How well do first-principles methods describe KDyS2 (R-3m)?

Lattice constant a: calculated: DFT (PBE) 4.063 Å | lab: 4.032 Å (single crystal, single-crystal X-ray diffraction); 4.03 Å (α-NaFeO2 type, X-ray diffraction)
Lattice constant c: calculated: DFT (PBE) 22.1 Å | lab: 21.89 Å (single crystal, single-crystal X-ray diffraction); 21.83 Å (α-NaFeO2 type, X-ray diffraction)
Volume: calculated: rev-vdW-DF2 25.36 Å³/atom; r²SCAN+rVV10 25.36 Å³/atom; r2SCAN meta-GGA 25.75 Å³/atom; HSE06 hybrid DFT 25.87 Å³/atom; DFT (PBE) 26.32 Å³/atom; vdW-DF3-opt2 25.16 Å³/atom; PET-OMat-S (machine-learned potential) 26.18 Å³/atom | lab: 25.68 Å³/atom (294 K, diffraction)